formula	space group	functional	computed VBM–CBM gap [eV]	measured
Li2CdGeO4	Pmn21	HSE06	4.18	-
RbAuSe3	#15	r²SCAN+rVV10	1.39	-
RbTaF6	#225	G0W0 with spin-orbit coupling	11.83	-
trirutile LiNiFeF6	#102	r²SCAN+U	3.30	-
CsZn2AlTe4	C222	HSE06	1.84	-
Mg3SiS4Br2	#62	HSE06	4.90	-
AgTe2I	#5	HSE06	1.35	-
CePt2Al2	P4/nmm	r2SCAN	0.00	-
Ba2ZnF6	I4/mmm	HSE06	7.41	-
AcHBr2	#194	HSE06	5.31	-
Ba4Mn3O10	#64	r2SCAN	2.24	-
HfNb3B4	Pmm2	r2SCAN	0.00	-
Te2Br6	#12	HSE06	0.00	-
LiMnF4	#14	HSE06+D3	4.40	-
GaAlTe2	#186	HSE06	1.39	-
RbKGe2Cl6	#146	HSE06	4.04	-
YAlSe3	#62	HSE06	2.93	-
RbAuTe	P213	HSE06	1.20	-
Gd2S3-type Sc2O3	#62	HSE06	3.97	Sc2O3 (cubic, Ia-3): band gap = 6.0 eV
Cr2AsP3	#12	r2SCAN	0.15	-
Han purple (BaCuSi2O6)	#139	r2SCAN	1.95	-
Fr2PdBr4	#123	r²SCAN+rVV10	1.68	-
LaI3	#176	r2SCAN	2.59	LaI3 (Cmcm): band gap = 3.3 eV
RbGeCl3	#11	HSE06	4.62	optical gap = 3.9 eV (powder, UV-visible absorption edge)